r2SCAN+rVV10 gives PtHg₂Cs₂Br₈ [C2/m] a cell volume per atom of 33.1 Å³ per atom.
r2SCAN+rVV10 gives HgAg₂CaBr₆ [R3] a cell volume per atom of 28.4 Å³ per atom.
r2SCAN meta-GGA predicts that Al₂Pt₈Rh [C2/m] has a cell volume per atom of 14.8 Å³ per atom.
r2SCAN meta-GGA gives MoNb₆Ta [Cmmm] a cell volume per atom of 17.7 Å³ per atom.
r2SCAN+U+rVV10 gives K6Co3Br14 [P3] a cell volume per atom of 31.9 Å³ per atom.
r2SCAN meta-GGA gives NH₄YbP₂O₇ [P2₁/c] a cell volume per atom of 11.4 Å³ per atom. In experiments on NH4YbP2O7 (P21/c), the volume is 11.53 Å³/atom (120 K, diffraction).
r2SCAN meta-GGA predicts that BaCa2F7 [C2/m] has a cell volume per atom of 14.2 Å³ per atom.
r2SCAN meta-GGA predicts that LaTc3O12 [R3c] has a cell volume per atom of 19.6 Å³ per atom.
r2SCAN meta-GGA gives W₃NbTa₂ [Cmmm] a cell volume per atom of 16.8 Å³ per atom.
r2SCAN meta-GGA gives Al₄Ir₂La₃ [C2/m] a cell volume per atom of 22.9 Å³ per atom.
r2SCAN meta-GGA gives Pt₇Rh₅ [P1̄] a cell volume per atom of 14.7 Å³ per atom.
r2SCAN meta-GGA predicts that RuLaH₅ [Immm] has a cell volume per atom of 9.6 Å³ per atom.
r2SCAN meta-GGA gives TiNaRb₃O₄ [P2₁/c] a cell volume per atom of 19.1 Å³ per atom.
r2SCAN meta-GGA predicts that Np₂NiKS₄ [Cmcm] has a cell volume per atom of 23.2 Å³ per atom.
r2SCAN meta-GGA gives FeNbGe [P6̄2m] a cell volume per atom of 14.7 Å³ per atom.
r2SCAN meta-GGA gives Tm2O3 [Ia-3] a cell volume per atom of 14.0 Å³ per atom. Experimentally, it has a volume of 14.43 Å³/atom (diffraction).
r2SCAN+rVV10 gives ZnNaAsSe₃ [P2₁/m] a cell volume per atom of 24.1 Å³ per atom.
r2SCAN+rVV10 predicts that VU₂Rb₂S₆ [C2/m] has a cell volume per atom of 27.6 Å³ per atom.
r2SCAN+rVV10 predicts that AuCs₂Br [P4/mmm] has a cell volume per atom of 37.9 Å³ per atom.
r2SCAN meta-GGA gives ScMgZn [P63/mmc] a cell volume per atom of 19.2 Å³ per atom.
r2SCAN+rVV10 gives NbOIBr2 [C2] a cell volume per atom of 27.7 Å³ per atom.
r2SCAN meta-GGA gives Co₅NiTe₈ [F4̄3m] a cell volume per atom of 21.3 Å³ per atom.
r2SCAN meta-GGA predicts that InCuY₄ [P2₁/m] has a cell volume per atom of 27.0 Å³ per atom.
r2SCAN meta-GGA gives GaScAc₂O₆ [Fm3̄m] a cell volume per atom of 13.0 Å³ per atom.